Crystal	Space group	System	Method	Remark	Result	measured
orthorhombic BaHf₂O₆Pb	#25	under uniaxial strain of +2.4% in the [001] direction	SCAN	-	cell volume per atom 14.3 Å³/atom	-
tetragonal ordered Ga₀.₅Al₀.₅Sb	#115	-	r2SCAN+rVV10	-	cell volume per atom 29.0 Å³/atom	-
trigonal ordered GaTe₀.₅Se₀.₅	#164	under uniaxial strain of -3.6% in the [0001] direction	MACE-MPA-0+D3(BJ) (machine-learned potential)	without LO-TO splitting	top zone-centre optical mode 274 cm⁻¹	-
cubic INa₃O	#221	-	PBE	-	crystal density 3.309 g/cm^3; mean distance to the closest neighbouring atom 2.565 angstrom; a-axis length 4.738 angstrom; mean distance d_avg of the 12 nearest atoms from the I site 3.350 angstrom	a = 4.689 Å (295 K, powder X-ray diffraction)
MgZnS2	Cm	+2.4% biaxial strain in the (001) plane	r2SCAN	-	a-axis length 6.941 angstrom; cell parameter along the b axis 12.02 angstrom; c 6.233 angstrom; crystal density 2.947 g/cm^3; mean distance to the closest neighbouring atom 2.382 angstrom; smallest first-neighbour distance of zinc 2.346 angstrom	-
tetragonal Al₂O₆PbTi	#123	-	HSE06	-	computed band gap E_g 1.29 eV	-
rhombohedral La₂O₆PbSn	#148	-	rSCAN	-	cell volume per atom 15.9 Å³/atom	-
tetragonal BiIn₂Sb	#99	under uniaxial strain of +2.25% in the [100] direction	PBE+D3(BJ)	-	computed band gap E_g 0.00 eV	-
beta-Fe2PO5	I41/amd	-	PBEsol	-	DOS within ~0.4 eV of E_F 0.526 states/eV per atom; largest atomic spin magnetic moment 3.543 Bohr magnetons	Fe2PO5 (Pnma): ordered moment 4.22 μB (for Fe, the larger of two iron sites, at 12.1 K)
BaSrMn2O6	P-6m2	spins alternating (0001) planes	PBEsol	-	magnetic moment per atom 0.00 μB/atom	-
ZrNi4As2	P42/mnm	+1% biaxial strain in the (001) plane	PBEsol	-	a-axis length 7.062 angstrom; c 3.680 angstrom; crystal density 8.610 g/cm^3; mean distance to the closest neighbouring atom 2.406 angstrom; smallest first-neighbour distance of zirconium 2.830 angstrom; longest Zr bond length in the first coordination shell 3.110 angstrom	-
LaYAl2O6	I-42m	-1.5% biaxial strain in the (001) plane	AM05	-	computed minimum direct band gap 3.435 eV	-
monoclinic ordered Ge₀.₂₅Si₀.₇₅O₂	#12	-	PBE	-	E_form -2.28 eV/atom	-
rhombohedral CaCrLu₂O₆	#148	-	MACE-MPA-0 (machine-learned potential)	-	lowest zone-centre optic mode frequency (negative when imaginary) 122.8 cm⁻¹	-
rhombohedral Sb₂Te₃	#166	-	PET-MAD-S 1.6+D3(BJ) (machine-learned potential)	-	stiffness matrix element C44 21.25 GPa; isotropic Poisson ratio (VRH) 0.245	-
rhombohedral AlInO₆Zn₃	#160	+1% biaxial strain parallel to (0001), zero out-of-plane strain	r2SCAN	-	computed band gap E_g 1.81 eV	-
hexagonal FeO₃SSc₂	#187	ferromagnetic (0001) planes stacked antiferromagnetically	MS2	-	magnetic moment per atom 0.00 μB/atom	-
cubic Ag₂MgSc	#225	(110) biaxial strain, ε = -3.6%	PBEsol	-	crystal density 6.743 g/cm^3; mean distance to the closest neighbouring atom 2.768 angstrom; smallest first-neighbour distance of scandium 2.794 angstrom; longest Sc bond length in the first coordination shell 2.882 angstrom; out-of-plane strain normal to (110) 2.682 %	-
tetragonal ordered In₀.₅Al₀.₅P	#115	in the unit cell of GaAlP₂	PBEsol	-	bulk elastic modulus 121 GPa	-
beta-quartz O₂Si	-	under uniaxial strain of -0.75% in the [11̄00] direction	HSE06	-	computed minimum direct band gap 7.693 eV	unstrained O2Si (P42/mnm): optical gap 8.75 eV (single crystal, 290 K, optical absorption threshold)
MnBiS3	C2/m	-	rev-vdW-DF2	-	cell volume per atom 21.6 Å³/atom	-
trigonal ordered WS₁.₂₅Se₀.₇₅	#156	-	GFN1-xTB (tight binding)	-	conduction-band effective mass 0.59 m₀	-
α-NbPd₃	-	(100) biaxial strain, ε = -1.6%	vdW-DF-C09	-	DOS within ~0.2 eV of E_F 0.487 states/eV per atom; mean carrier speed at the Fermi energy 4.515 10⁵ m/s	-
monoclinic BiSbTe₃	#8	-	PBE+D3(BJ)	-	cell volume per atom 32.3 Å³/atom	-